DFT results

Calculations on SrLa3SbSe4 (space group P2/m) with r²SCAN yield a mass density of 5.03 g/cc, an energy relative to competing phases of 74 meV/atom and an E_coh of 5.02 eV/atom.

With r²SCAN, we obtain for Ba4Mn2TiSnO11(100) (space group P4_2/mmc) a surface energy σ of 1.02 J/m^2.

Calculations on Si4C4HCl (space group P3m1) with r²SCAN yield a ΔHf of -0.39 eV/atom.

With a learned potential, harmonic, on a structure that the potential relaxed and DFT didn't, we obtain for SrCO3 (space group P-62c) a MLIP-predicted lowest ω_opt(Γ) (< 0 if imaginary) of 34 1/cm, a MLIP highest zone-center phonon frequency without the non-analytical correction of 1451 1/cm, a lowest phonon frequency at cell-doubling wavevectors from a machine-learning potential (negative if imaginary) of -61 1/cm, a largest imaginary phonon frequency from a machine-learning potential (given as negative, 0 if none) of -67 1/cm and a phonon ω_max (MLIP) of 1573 1/cm. In experiments on SrCO3 (Pnma), the highest zone-centre phonon is 1546 cm⁻¹ (298 K, Raman spectroscopy).

Calculations on La2VTe5 (space group P1) with r2SCAN+rVV10 yield a net spin moment of 0.00 μB/atom.

With r²SCAN, we obtain for Zn3N2 (space group Pmma) (no spin) a mass density of 6.40 g/cc, an E_coh of 2.78 eV/atom and an electronic density of states at the Fermi level N(EF) of 0.006 per eV per atom. In experiments on Zn3N2 (cubic, Ia-3), the density is 6.222 g/cm³.

Calculations on MgSO4·5H2O (space group P-1) with HSE yield a calculated direct band gap of 7.47 eV.

Calculations on SrCrSb (space group P4/nmm) with r2SCAN+rVV10 yield a mass density of 5.32 g/cc, an energy relative to competing phases of 79 meV/atom and an E_coh of 3.52 eV/atom.

With r2SCAN+U, we obtain for Al2WO6 (space group Pbcn) a bulk modulus B0 of 239 GPa.

With HSE06 with spin-orbit coupling, we obtain for PbSn3Te4 (space group Pm-3m) a HSE06 band gap including spin–orbit coupling of 0.00 eV.

With r²SCAN, we obtain for TiGe3 (space group Cmcm) a volume of 17.5 A^3/atom.

Calculations on Cs4CuAlTe4 (space group I222) with r²SCAN yield a ΔHf of -1.03 eV/atom.